PtNi (space group No. 166) / r2SCAN (remark: doubtful: it includes the strain energy of another functional's geometry) / ΔHf -0.09 eV atom⁻¹ [lab value: PtNi (P4/mmm): formation enthalpy = -19 kJ/mol (298 K, calorimetry)]
Td-IrTaTe₄, under biaxial strain of -2% in the (001) plane / MACE-MPA-0+D3(BJ) (machine-learned potential) / average volume per atom 25.2 Å³ per atom
ordered ScGa₀.₅Al₀.₅O₃ (space group No. 146) / MS2 (remark: doubtful: it includes the strain energy of another functional's geometry) / ΔHf -3.14 eV atom⁻¹
AgCs₂SbCl₆ double perovskite (space group No. 225) / PBE / ΔHf -1.33 eV atom⁻¹
AuMn (space group No. 12), under biaxial strain of -1% in the (100) plane / PBE / computed band-gap energy 0.00 eV [lab value: unstrained AuMn (phase not stated): band gap = 0 eV (metallic, no gap)]
Ag₂Se (space group No. 139), under biaxial strain of +0.5% in the (001) plane / PET-OMat-S (machine-learned potential) (remark: without LO-TO splitting) / ω_max(Γ) 75 cm^-1
B2 NiSi (space group Pm-3m) / RPBE / ΔHf -0.23 eV atom⁻¹ [lab value: NiSi (Pnma): formation enthalpy = -21.41 kcal/mol (298 K)]
La2RuTiO6 (space group R-3) / PBE / electron band mass 0.86 m₀
TaW2N3 (space group P-3m1), on the lattice of TaNb2N3 / PBE / electronic DOS in a window of about ±0.2 eV centered on the Fermi energy 0.507 states/eV per atom
NiGa2SnO6 (space group P-6m2) / optB88-vdW / average volume per atom 11.7 Å³ per atom
ZnHgBeTe₃ (space group No. 8) / r2SCAN / ΔHf -0.39 eV atom⁻¹
Nd2O2Te (space group P-3m1) / PBE / magnetization M 1.20 μB per atom
Ti2CN (space group P3m1), +2.4% uniaxial strain along [0001] / PBE / average volume per atom 10.0 Å³ per atom
In₃PAs₂ (space group No. 156) / GFN1-xTB (tight binding) / polycrystalline shear modulus in the Voigt-Reuss-Hill approximation 15.96 GPa / VRH Young's modulus 43.84 GPa / elastic stiffness coefficient c11 82.17 GPa / elastic stiffness coefficient c12 47.47 GPa / elastic stiffness coefficient c13 42.02 GPa / elastic stiffness coefficient c33 90.69 GPa
HgK₄P₂ (space group No. 166) / HSE06@PBE / computed band-gap energy 1.65 eV
HfZrSi2O8 (space group I-4m2) / r2SCAN (remark: doubtful: it includes the strain energy of another functional's geometry) / ΔHf -3.50 eV atom⁻¹
CuAl2-type CrSb2 (space group I4/mcm), spins alternating (100) planes / WC (remark: doubtful: it includes the strain energy of another functional's geometry) / energy referenced to the state obtained from a ferromagnetic (FM) initial guess 56.57 meV per Cr atom
ZnBa₂TeO₆ (space group No. 225) / PBE / lowest optical phonon frequency at Γ (imaginary shown as negative) 88.95 cm^-1
TaYO₄ (space group No. 115) / PBEsol / average volume per atom 11.2 Å³ per atom [lab value: TaYO4 (P2/c): volume = 12.21 Å³/atom (diffraction)]
ordered CsBr₀.₇₅Cl₀.₂₅ (space group No. 229) / PBEsol / lattice parameter a 8.407 Å / density ρ 4.509 g/cm^3 / mean distance to the closest neighbouring atom 3.640 Å
MgMn4S6 (space group R-3), -3.6% biaxial strain in the (0001) plane, other dimensions held / WC / magnetization M 0.01 μB per atom
purple plague (Al₂Au), uniaxial strain ε = +1% along [111] / r2SCAN (remark: without LO-TO splitting) / ω_max(Γ) 262 cm^-1
hexagonal Ag₂O, uniaxial strain ε = -2% along [11-20] / PBE / lattice parameter a 3.199 Å / c lattice constant 5.028 Å / density ρ 8.757 g/cm^3 / mean distance to the closest neighbouring atom 2.337 Å / minimum distance from Ag to its nearest neighbors 2.337 Å / distance from Ag to its farthest first-shell neighbor 2.346 Å [lab value: Ag2O (CdI2 type (C6), P-3m1): a = 3.072, c = 4.941 Å (high-pressure phase); unstrained Ag2O (Pn-3m): density = 7.1 g/cm³ (293 to 298 K)]
P, 2D slab, in-plane εxx = εyy = +1.6% / PBE / energy difference ΔE with respect to the unstrained lattice 4.598 meV/atom / average in-plane stress (tensile positive) 1.192 N/m
Al₄C₂Ge (space group No. 160), at 4 gigapascals / LDA / average volume per atom 13.4 Å³ per atom
CuNi₃Co₄ (space group No. 47), at 2 gigapascals / r2SCAN / electronic DOS in a window of about ±0.2 eV centered on the Fermi energy 0.686 states/eV per atom / spin polarisation of the electronic states near the Fermi level -60.06 % / largest single-site spin moment (m_max) 1.931 μ_B
PbGe (space group F-43m) / PBEsol / electronic DOS in a window of about ±0.2 eV centered on the Fermi energy 0.177 states/eV per atom / average electron speed at the Fermi level 8.195 10⁵ m/s
CGeSi₄ (space group No. 44), uniaxially strained by +3% along [100], zero transverse strain / PBEsol / electronic DOS in a window of about ±0.2 eV centered on the Fermi energy 0.097 states/eV per atom / longitudinal stress in uniaxial tension (+) or compression (−) 5.323 GPa
AgAlO₃ (space group No. 221) / PBEsol / density ρ 5.032 g/cm^3 / mean distance to the closest neighbouring atom 2.124 Å / lattice parameter a 3.922 Å / average distance from the Al site to its 12 nearest neighbors 2.773 Å
ordered In₀.₅Ga₀.₅N (space group No. 156) / PET-MAD-S 1.6 (machine-learned potential) (remark: without LO-TO splitting) / ω_max(Γ) 659 cm^-1
PdFe₃Li₃O₈ (space group No. 166), under biaxial strain of +0.8% in the (0001) plane / r2SCAN / lattice parameter a 5.975 Å / c lattice constant 14.41 Å / density ρ 4.726 g/cm^3 / mean distance to the closest neighbouring atom 2.050 Å / minimum distance from Li to its nearest neighbors 2.160 Å / distance from Li to its farthest first-shell neighbor 2.162 Å
rhombohedral TiBaO₃, under biaxial strain of +0.8% in the (10-10) plane / rigid-ion Morse (force field) / lowest optical phonon frequency at Γ (imaginary shown as negative) 185.7 cm^-1